DFT results

| crystal | space group | case | method | remark | result | experiment |
|---|---|---|---|---|---|---|
| CdPb3S3Se | R3m | - | SCAN0 | - | calculated smallest direct gap 1.790 eV | - |
| Ti<sub>2</sub>Ru | P-3m1 | - | DFT-HSE06 | doubtful: it includes the strain energy of another functional's geometry | formation energy -0.64 eV/atom | - |
| SrTi2C2 | I4/mmm | on the lattice of SrMn2C2 | DFT-r2SCAN | - | density of states within about 0.2 eV of the Fermi level 0.482 states/eV per atom | - |
| Cd<sub>4</sub>S<sub>3</sub>Te | Cm | -1% [100] uniaxial strain | DFT-r2SCAN | - | energy relative to the unstrained cell 0.370 meV/atom; uniaxial stress, positive in tension -0.427 GPa | - |
| Ga<sub>2</sub>AlB<sub>2</sub>Sb<sub>5</sub> | R3m | - | DFT-r2SCAN | without LO-TO splitting | highest zone-center phonon frequency 568 cm-1 | - |
| Ti<sub>2</sub>Nb<sub>4</sub>C<sub>3</sub> | P-3m1 | - | BLYP | - | calculated band gap 0.00 eV | - |
| AuPS<sub>2</sub> | Cm | - | HSE06+D3 | - | lattice constant a 11.66 Å; lattice constant b 3.582 Å; lattice constant c 4.312 Å; density 5.501 g/cm³; mean distance to the nearest neighbour 2.080 Å; β of the conventional cell 101.8 ° | - |
| InAlSe<sub>2</sub> | C2/c | - | DFT-r2SCAN | without LO-TO splitting | highest zone-center phonon frequency 424 cm-1 | - |
| ZnHg2TeSSe | P21, #4 | - | DFT-HSE06 | - | calculated band gap 0.85 eV | - |
| Rb2K3AgO2Te | Pmm2 | - | DFT-HSE06 | - | formation energy -1.02 eV/atom | - |
| La<sub>2</sub>GaAl<sub>2</sub>Ge | P-6m2 | +1% equibiaxial strain in (0001), other strain components zero | DFT-PBEsol | without LO-TO splitting | highest zone-center phonon frequency 332 cm-1 | - |
| L12 VRh<sub>3</sub> | - | - | DFT-r2SCAN | - | volume 13.4 Å³/atom | volume = 13.55 Å³/atom (diffraction) |
| AgBTe2 | Cc | at 4 GPa | TASK | doubtful: the gap is so narrow that the bands may be crossed or inverted | calculated smallest direct gap 0.529 eV | - |
| AuCu2Zn | P4/mmm | - | HISS | - | density of states within about 0.2 eV of the Fermi level 0.258 states/eV per atom; mean Fermi velocity 11.40 10⁵ m/s | - |
| Cu<sub>2</sub>ZnCl<sub>4</sub> | I-42m | - | PBEsol+D3 | - | formation energy -0.76 eV/atom | - |
| Zr<sub>3</sub>In | P6<sub>3</sub>/mmc | - | mBEEF | - | volume 22.1 Å³/atom | Zr3In (Pm-3m): volume = 22.18 Å³/atom (diffraction) |